Simulation summary

* hcp Cu (P63/mmc), +3% uniaxial strain along [11-20]: MACE-MPA-0 (machine-learned potential) volume 12.1 Å³ per atom; vs experiment: unstrained Cu (Fm-3m): volume = 11.81 Å³/atom (diffraction)